{"formula": "HgZn3S2Se2", "sg": "Cm", "case": "+1.5% uniaxial strain along [100], other dimensions held", "xc": "DFT-PBEsol", "energy difference ΔE with respect to the unstrained lattice [meV per atom]": 1.247, "tension-positive uniaxial stress [GPa]": 1.653}
{"formula": "Zn2As2O7", "sg": "C2/m, #12", "case": "uniaxially strained by +2% along [010]", "xc": "DFT-PBE", "hole effective mass mh* harmonically averaged over directions [mₑ]": 1.781, "energy difference ΔE with respect to the unstrained lattice [meV per atom]": 1.249, "tension-positive uniaxial stress [GPa]": 1.635}
{"formula": "AlB7N8", "sg": "Cm, #8", "xc": "r²SCAN+D3(BJ)", "remark": "doubtful", "hole effective mass mh* harmonically averaged over directions [mₑ]": 1.069}
{"formula": "Zr7NiSi8", "sg": "Pm, #6", "case": "at the lattice parameters of Ti7NiSi8", "xc": "DFT (r2SCAN)", "near-Fermi-level density of states (DOS, window half-width ≈ 0.4 eV) [states/eV per atom]": 0.418}
{"formula": "ZrPtS4", "case": "2D sheet, uniaxial ΔL/L0 = +2% along the in-plane direction orthogonal to a shortest lattice vector", "xc": "DFT-PBEsol", "wavenumber of the lowest-lying optical phonon at the Brillouin zone centre (negative if imaginary) [1/cm]": -132.3}
{"formula": "ordered Ga1.5Al0.5O3", "sg": "R3, #146", "xc": "PBE0@PBE", "calculated electronic band gap [eV]": 5.39, "observed": "Ga1.5Al0.5O3 (alloy, monoclinic beta, C2/m): band gap = 5.15 eV (film, XPS energy loss onset)"}
{"formula": "Bi2SbS3", "sg": "P-3m1", "case": "at 2 GPa", "xc": "DFT-PBE", "remark": "doubtful", "density of states at the Fermi level [states/eV per atom]": 0.560}
{"formula": "cubic perovskite BaFeO3", "xc": "PET-OMat-S (machine-learned potential)", "mean atomic volume [Å^3/atom]": 13.1, "observed": "BaFeO3 (R3m): volume = 13.08 Å³/atom (293 K, diffraction)"}
{"formula": "AgPb3", "sg": "Pm-3m, #221", "xc": "DFT-PBE", "remark": "doubtful: the k-mesh, or the interpolation on it, may be too coarse", "near-Fermi-level density of states (DOS, window half-width ≈ 0.2 eV) [states/eV per atom]": 0.529, "mean Fermi velocity ⟨vF⟩ [10⁵ m/s]": 6.688}
{"formula": "CuReS2Se2", "sg": "P3m1, #156", "xc": "RPBE", "near-Fermi-level density of states (DOS, window half-width ≈ 0.2 eV) [states/eV per atom]": 0.858}
{"formula": "CdSn3O4", "sg": "P4/mmm", "xc": "DFT-PBEsol", "calculated electronic band gap [eV]": 0.00}
{"formula": "PbPtF6", "sg": "R-3m, #166", "xc": "PBE0@PBE", "calculated lowest direct band-gap energy E_dir [eV]": 5.007}
{"formula": "AlP3N4", "sg": "Pmm2, #25", "xc": "PBE+D3", "calculated electronic band gap [eV]": 0.00}
{"formula": "ordered ZnS0.8Se0.2", "sg": "R3m, #160", "xc": "DFT-PBE", "hole effective mass mh* harmonically averaged over directions [mₑ]": 0.404}
{"formula": "SnPbSSe", "case": "2D sheet, both in-plane lattice constants changed by +2.25%", "xc": "DFT (r2SCAN)", "remark": "doubtful", "E_vac − E_CBM [eV]": 2.65}
{"formula": "CoNi3Si8", "sg": "C2/m, #12", "case": "(010) in-plane biaxial strain of -0.75%", "xc": "DFT-PBE", "distance from Si to its farthest first-shell neighbor [Å]": 2.708, "(010) out-of-plane strain [%]": 0.590}